HSE06 predicts that the (110) surface of Al3PN2 in Cmc21 (5.0 Å film) has a calculated band-gap energy of 2.9 eV. HSE06@PBE predicts that the point defect Al_Hf in HfS2 in I-42d (doped with 25% aluminum) has a calculated largest energy gap near the Fermi level of 1.935 eV, a calculated HOMO-LUMO energy gap ΔEHL of 1.496 eV, a total spin moment ms of the cell of 1 μB and a largest local magnetic moment (spin contribution) of 0.242 μB. Experiment gives undoped HfS2 (1T octahedral layered, P-3m1) a band gap of 1.96 eV. LAK predicts that TiTaO4 in Cmmm has an electronic DOS in a window of about ±0.4 eV centered on the Fermi energy of 0.413 states/eV per atom, a spin polarization near the Fermi level of 75.36 % and a largest local magnetic moment (spin contribution) of 0.564 μB. PET-OMAD-S (machine-learned potential) gives C substituting for S (4-fold site) in KCu4S3 in P4/mmm (1 in 12) a ΔE_sub of 4.1 eV. PBE predicts that L1₁-ordered CuPt has an electronic DOS in a window of about ±0.4 eV centered on the Fermi energy of 0.518 states/eV per atom. PBEsol gives the point defect V_O⁰ (site 1 of 4) in ordered Zr0.75Hf0.25O2 in P-4m2 (simulation box of 48 atoms) a largest displacement magnitude among host-lattice atoms of 0.108 angstrom. SCAN gives Ni4PdIrZr2Si8 in Pm an electronic DOS in a window of about ±0.4 eV centered on the Fermi energy of 0.314 states/eV per atom. r²SCAN gives a VTaC(11-20) slab in P3m1 (7.5 Å slab) an E_vac − EF of 3.5 eV. PBEsol gives a NiB(001) slab in Cmcm (7.5 Å slab) (remark: doubtful: it includes the strain energy of another functional's geometry) an E_surf of 2.9 J m-2. GLLB-SC predicts that ordered Mg0.5Zn0.5Se in P6_3mc has a directionally averaged hole effective mass (harmonic mean) of 0.419 m₀. PBE+D3(BJ) predicts that the point defect V_Te⁰ (site 1 of 5) in CuSb2AlTe5 in P3m1 (vs. pure elements, 36 atoms/cell) has a ΔEf of 2.5 eV. MS2 gives an Al2Ga2GeO8(001) slab in C2/m (22.9 Å slab) an ionisation energy of 6.9 eV. r2SCAN+D4 gives a neutral P vacancy (site 1 of 2) in Al4P3As in Amm2 (32-atom cell, from the pure elements) (remark: doubtful: it includes the strain energy of another functional's geometry) a ΔEf of 4.7 eV. LDA gives a Nb2Ta2BC(10-10) slab in P-3m1 (8.1 Å slab) an electronic DOS in a window of about ±0.2 eV centered on the Fermi energy of 0.805 states/eV per atom. PET-MAD-S 1.6 (machine-learned potential) gives Ag2Li3F5 in Immm a ΔEf of -2.3 eV/atom. LDA gives the (100) surface of rutile SnO2 in P42/mnm (9.5 Å film) (remark: doubtful: it includes the strain energy of another functional's geometry) an E_surf of 1.6 J m-2. PBE predicts that a neutral W vacancy (next to 5 Se and 1 Te) in W3MoSe4Te4 in Cm (24-atom cell) has a calculated HOMO-LUMO energy gap ΔEHL of 0.000 eV. PBEsol predicts that the point defect V_La⁰ in Al2YLaO6 in R32 (simulation box of 40 atoms) has a total spin moment ms of the cell of 2.998 μB and a largest local magnetic moment (spin contribution) of 0.270 μB. PBEsol gives a La2SbBi(11-20) slab in R-3m (6.9 Å slab) an electronic DOS in a window of about ±0.2 eV centered on the Fermi energy of 0.537 states/eV per atom. MACE-MPA-0 (machine-learned potential) gives a NiRu2(11-20) slab in P-3m1 (5.3 Å slab) an E_surf of 2.5 J m-2. PBE predicts that the point defect O_i⁰ in WNb in Cmmm (simulation box of 32 atoms) has an electronic DOS in a window of about ±0.4 eV centered on the Fermi energy of 0.602 states/eV per atom. PBE predicts that the (001) surface of Na2CuInP2 in P-4m2 (14.2 Å film) has an E_surf of 0.2 J m-2. PBEsol gives Ca2SnPBr3 in P4/mmm an electronic DOS in a window of about ±0.4 eV centered on the Fermi energy of 0.111 states/eV per atom and a frequency of the highest optical mode at Γ in the computed cell of 213.3 cm^-1. PBE predicts that Sc2CSe in R3m has a calculated largest energy gap near the Fermi level of 0.756 eV and a calculated HOMO-LUMO energy gap ΔEHL of 0.756 eV. PBEsol predicts that a Ga3P2As(010) slab in Imm2 (17.5 Å slab) has a calculated band-gap energy of 0.8 eV. PBEsol predicts that the (001) surface of HfSe2 in P21/c (6.5 Å film) has an E_surf of 0.4 J m-2. HSE06@PBE gives a sheet of SnGeBr2I2 in P2/m (3 layers) an ionisation energy of 6.3 eV. PBEsol gives a MoWGe2Si2(100) slab in C2/m (12.0 Å slab) an electronic DOS in a window of about ±0.2 eV centered on the Fermi energy of 0.567 states/eV per atom. r2SCAN+D3(BJ) predicts that ordered GaTe0.5Se0.5 in P-6m2 has a unit-cell parameter a of 3.921 angstrom and a c lattice constant of 16.54 angstrom. r²SCAN predicts that a MoAs2(100) slab in C2/m (4.0 Å slab) (remark: doubtful: it includes the strain energy of another functional's geometry) has an E_surf of 1.2 J m-2. PBE predicts that ordered In0.8Ga0.2Te in R-3m has an electronic DOS in a window of about ±0.4 eV centered on the Fermi energy of 0.451 states/eV per atom. r²SCAN predicts that the point defect As_Ge in ordered Si1.5Ge0.5C in P3m1 (1 out of 4) (remark: doubtful: it includes the strain energy of another functional's geometry) has a ΔE_sub of 1.2 eV.